formula, symmetry, case, theory, remark, calculated smallest direct gap [eV], expt.
SrMg3SiN4, I41/a, on the r2SCAN structure, "G₀W₀@r2SCAN, plus r2SCAN's shift by spin-orbit coupling", -, 4.66, -
Ag2MoI4O14, C2/c, on the r2SCAN structure, DD-RSH-CAM with spin-orbit coupling, -, 4.51, -
Li2WO4, "R-3, #148", -, r2SCANh, -, 6.64, -
Tl2BiP2S7, C2/c, on the r2SCAN+rVV10 structure, HISS, -, 3.16, -
CaZn2P2, P-3m1, -, HSE06+D3, -, 2.00, -
Bi7O5F11, C2, -, B3LYP, it relaxed far from the starting structure, 5.62, band gap = 4.05 eV (UV-vis diffuse reflectance)
K3CdB5O10, P21/c, -, HSE06, it relaxed far from the starting structure, 5.49, -
Sm2Ti2O5S2, "I4/mmm, #139", -, B3LYP, 4f levels left out, 2.26, band gap = 2.1 eV
CsAg5Te3, "P4_2/mnm, #136", on the r2SCAN+rVV10 structure, r2SCANh, -, 0.64, -
alpha-Al2O3, R-3c, -, revTPSS, -, 6.14, band gap = 8.8 eV
Cs2In2(Te4O10)(TeO3)2, "P-1, #2", on the r2SCAN structure, B3LYP, -, 4.81, -
Ag2GeS3, "Cmc2_1, #36", on the r2SCAN structure, an optimally tuned hybrid with spin-orbit coupling, -, 2.06, "smallest direct gap = 2.13 eV (powder, UV-vis diffuse reflectance)"